Computed values

Crystal; Symmetry; System; Functional; Remark; Volume [Å³ per atom]; expt.
wurtzite gallium(III) antimonide; #186; (0001) plane strained biaxially by -1%; GGA-PBEsol; -; 28.1; -
rhombohedral palladium; #166; -; GFN1-xTB (tight binding); -; 15.9; Pd (Fm-3m): volume 14.75 Å³/atom (diffraction)
GeSiO4; Fmmm; -; r²SCAN; -; 19.3; -
gallium mononitride; -; (0001) plane strained biaxially by -2%; GGA-PBEsol; -; 11.0; unstrained GaN (P63mc): volume 11.52 Å³/atom (diffraction)
SnSi3C2Ge2; P3m1; -; GFN1-xTB (tight binding); -; 15.9; -
rhombohedral ZnMg5S6; #146; -; GGA-PBE; -; 22.6; -
orthorhombic Ni4CoMn3; #65; (001) plane strained biaxially by -0.8%; MEAM (force field); doubtful: it relaxed to a cell whose proportions differ from the given one's by over 8%; 11.4; -
Ag3Pt; Pm-3m; +1.5% biaxial strain in the (001) plane; r²SCAN; -; 16.8; -
CoNi4Si10; I4/mmm; +1% biaxial strain in the (001) plane; GGA-PBEsol; -; 13.1; -
ε-indium(II) selenide; -; -; PBE+D3(BJ); -; 29.0; -
cubic lanthanum aluminium oxide; -; ε_[111] = +3%, uniaxial; PET-OMAD-S (machine-learned potential); -; 11.1; unstrained LaAlO3 (Pm-3m): volume 11.11 Å³/atom (diffraction)
orthorhombic TiZr2HfO8; #65; (001) plane strained biaxially by -3%; GGA-PBE; -; 11.9; -
trigonal AlInN2; #156; -; PET-OMAD-S (machine-learned potential); -; 12.9; -
Nb4AsP3; Cc; Cc order with 38% unlike pairs; GGA-PBEsol; -; 15.9; -
trigonal In2AlGa3N6; #157; ε_[1-100] = +1.5%, uniaxial; GGA-PBEsol; -; 12.6; -
In3AlP4; Amm2; -2% uniaxial strain along [010]; GGA-PBE; -; 24.7; -
cubic Au7Ag; #225; -; EAM (force field); -; 16.9; -
trigonal NbTiN2; #156; -; LDA; -; 12.1; -
zincblende scandium(III) nitride; -; -; PET-OMat-S (machine-learned potential); -; 14.7; ScN (Fm-3m): volume 11.39 Å³/atom (diffraction)
CrNbF6; I4/mmm; -; r²SCAN; -; 17.1; volume 16.22 Å³/atom (293 K, diffraction)
cubic AuNi2Ti; #225; -; EAM (force field); -; 14.2; -
trigonal AlIn2AsSb2; #156; 2 GPa; PET-OMAD-S (machine-learned potential); -; 29.4; -
monoclinic FeCuP2O7; #5; -; GGA-PBEsol; -; 10.8; -
cubic SiSn; #221; -; GFN1-xTB (tight binding); -; 17.2; -
rhombohedral scandium orthoaluminate; #155; R32-ordered, unlike-pair fraction 88%; MACE-MPA-0 (machine-learned potential); -; 10.3; ScAlO3 (Pnma): volume 9.30 Å³/atom (293 K, diffraction)
cubic Fe2W4B; #227; -; GGA-PBE; -; 13.4; -
hexagonal Mo3WSe8; #187; -; r2SCAN+rVV10; -; 20.7; -
orthorhombic lanthanum cobaltate; #74; -; GGA-PBEsol; -; 10.9; LaCoO3 (Pm-3m): volume 11.15 Å³/atom (diffraction)
Ga3AlAs4; Pmm2; -; GGA-PBEsol; -; 22.7; -
cubic zirconium(IV) silicate; #216; -; SevenNet-l3i5 (machine-learned potential); -; 24.1; ZrSiO4 (I41/amd): volume 10.88 Å³/atom (diffraction)
Hf2Zr2NbC3N2; Imm2; -1.5% biaxial strain in the (100) plane; r²SCAN; -; 11.8; -
monoclinic AgLiGeS3; #4; (001) plane strained biaxially by -1%; GGA-PBE; -; 21.6; -